## Pb4SSe2Te [R3m], Sb substituting for Pb (next to 3 Se and 3 Te), 1 in 16
PET-MAD-S 1.6 (machine-learned potential) results
substitutional energy: 1.45 eV

## SnAuLa [P6_3mc]
r²SCAN results
electronic DOS in a window of about ±0.2 eV centered on the Fermi energy: 0.197 states/eV per atom

## PdCaSi [P2_1/c], Pd-site Co, 1 in 8
HSE03 results
electronic DOS in a window of about ±0.4 eV centered on the Fermi energy: 0.297 states/eV per atom

## PtZr4Si(101) surface [P4/mcc], 8.3 Å film
r2SCAN+SOC results
electronic DOS in a window of about ±0.2 eV centered on the Fermi energy: 0.936 states/eV per atom

## NbCrCN(11-20) surface [R3m], 9.2 Å film
PET-OMat-S (machine-learned potential) results
E_surf: 2.16 J/m2

## SrIrPdGa2 [P4/nmm]
r²SCAN results
electronic DOS in a window of about ±0.2 eV centered on the Fermi energy: 0.477 states/eV per atom

## Pd5Cu4 [I4/mmm], (101) surface, 13.4 Å film
r2SCAN+SOC results
electronic DOS in a window of about ±0.2 eV centered on the Fermi energy: 0.814 states/eV per atom

## AlGa2In3N6 [R3], Ga-site Pb (site 1 of 2), 1 in 4
PBEsol+D3(BJ) results
remark: doubtful: it includes the strain energy of another functional's geometry
substitutional energy: 2.73 eV

## GaCr3N [R-3m], Ga-site Si, 1 in 7
PBEsol+DMFT results
max. long-lived d moment (PM state): 0.783 μ_B
largest equal-time local magnetic moment of any d shell: 2.164 μ_B

## Mg5SSe4(010) surface [Immm], 5.4 Å film
rVV10 results
ionization potential: 5.53 eV

## InCuPt2(100) surface [I4/mmm], 4.0 Å film
HSE06 results
calculated Eg: 0.00 eV

## WRh [P4/mmm], (110) surface, 11.6 Å film
r2SCAN+rVV10 results
work function Φ: 4.65 eV

## AgNaCl6 [P-1], neutral Li interstitial defect, 32-atom cell, from the pure elements
r2SCAN+D3(BJ) results
remark: doubtful: it includes the strain energy of another functional's geometry
defect formation energy: -3.45 eV

## Mo3S4 [R-3], S-site Cl (3-fold site), 1 in 16
vdW-DF-C09 results
calculated largest Eg near the Fermi energy: 0.531 eV
calculated energy separation between the highest filled and lowest empty states: 0.000 eV
experimental value: undoped Mo3S4 (Mo6PbS8 type, R-3): band gap = 0 eV (a metal, no gap)

## W2SO5 [P4mm]
r²SCAN results
atomic volume: 18.0 Å^3/atom

## Sc4Ni2ZnGa [R-3m], (10-10) surface, 6.6 Å film
PET-OMat-S (machine-learned potential) results
E_surf: 1.32 J/m2

## NiYP2(100) surface [I-4m2], 9.4 Å film
r²SCAN results
average nearest-neighbour interatomic distance: 2.356 Å
slab thickness d between the centres of the outermost atoms: 7.721 Å
minimum interatomic distance: 2.150 Å

## TaTiB3 [Cmcm], neutral Ta vacancy, 50-atom cell, from the pure elements
optB88-vdW results
remark: doubtful: it includes the strain energy of another functional's geometry
defect formation energy: 4.40 eV

## Ag2SrTe2(10-11) surface [P-3m1], 7.1 Å film
r²SCAN results
calculated minimum direct energy gap: 1.617 eV

## HfTa4C2N2 [C2/m]
PET-OMAD-S (machine-learned potential) results
bulk modulus K: 252 GPa

## ZrCu4Zn [F-43m], neutral Zr vacancy, 24-atom cell
r2SCAN+D3(BJ)-ATM results
electronic DOS in a window of about ±0.4 eV centered on the Fermi energy: 0.465 states/eV per atom

## InTi3N [Pm-3m], In-site Ca, 1 in 8
r2SCAN+D3(BJ)-ATM results
remark: doubtful
total spin moment ms of the cell: 2.926 μ_B

## Ga3Rh4Sc(10-10) surface [R-3m], 3.7 Å film
HSEsol results
calculated Eg: 0.00 eV

## Au6Ag5In [Immm]
PET-MAD-S 1.6 (machine-learned potential) results
formation energy: -0.08 eV/atom

## ZrPtSi [Pnma]
r²SCAN results
atomic volume: 16.4 Å^3/atom
experimental value: volume = 16.17 Å³/atom (295 K, diffraction)

## AlGa2P2As [P1], neutral P vacancy (site 4 of 4), 24-atom cell, from the pure elements
SCAN results
remark: doubtful: it includes the strain energy of another functional's geometry
defect formation energy: 3.55 eV

## Y4Se3S [Pm-3m], neutral S-on-Se antisite, 32-atom cell, from the pure elements
PET-OMAD-S (machine-learned potential) results
defect formation energy: -0.61 eV

## Zn4IrY [F-43m], neutral Zn-on-Ir antisite, 24-atom cell
HLE16 results
calculated energy separation between the highest filled and lowest empty states: 0.000 eV

## Ga4Cr2Sc [I4/mmm]
PBEsol+DMFT results
max. long-lived d moment (PM state): 0.679 μ_B
largest equal-time local magnetic moment of any d shell: 2.157 μ_B
quasiparticle mass renormalisation: 1.617

## SiAs2, sheet
r²SCAN results
CBM depth below vacuum: 3.83 eV

## Sc4RhPd2Ga [R-3m]
HISS results
calculated Eg: 0.00 eV

## InAgLa4(110) surface [P4/mmm], 11.1 Å film
HSE06 results
work function Φ: 3.02 eV